Crystal & Symmetry & System & Functional & Remark & Result & measured \\
\hline
Rh$_6$CuNiGa$_8$ & I4/mmm & - & MACE-MPA-0 (machine-learned potential) & - & polycrystalline shear modulus in the Voigt-Reuss-Hill approximation 45.61 GPa; Hill Young's modulus E$_H$ 125.3 GPa; elastic tensor component C$_{11}$ 237.5 GPa; elastic tensor component C$_{12}$ 118.2 GPa; elastic tensor component C$_{13}$ 141.9 GPa; elastic tensor component C$_{33}$ 205.1 GPa & - \\
Sc3IrO6 & R-3 & - & SevenNet-l3i5 (machine-learned potential) & - & ΔH$_f$ -2.73 eV per atom & - \\
C$_{12}$H$_4$F$_4$Cl$_2$O$_2$ & P-1 & under an applied pressure of 3 GPa & HSE06+D3(BJ) & - & calculated minimum direct band gap 2.238 eV & - \\
wurtzite CdTe & - & sheared by +2.4% between the [11-20] and [1-100] axes & mTASK & - & calculated bandgap energy 2.02 eV & CdTe (P63mc): band gap = 1.47 eV (film, UV-Vis absorption) \\
Pt$_7$Ni$_2$ & P-31m & ↑↓↑↓ spin stacking of (0001) planes & DFT-PBEsol & - & lattice parameter a 4.711 Å; cell parameter along the c axis 6.628 Å; mass density 19.33 g/cm3; mean distance to the closest neighbouring atom 2.654 Å & - \\
InBi & P4/nmm & +2.4% biaxial (110) strain at constant perpendicular cell length & WC & - & calculated bandgap energy 0.00 eV & - \\
Ba$_3$SiCl$_2$ & Immm & - & PET-MAD-S 1.6 (machine-learned potential) & - & bulk elastic modulus 23 GPa & - \\
VCoGe & Pnma & +2% biaxial strain in the (100) plane & DFT-r2SCAN & doubtful & strain energy E$_s$ 10.72 meV/atom & - \\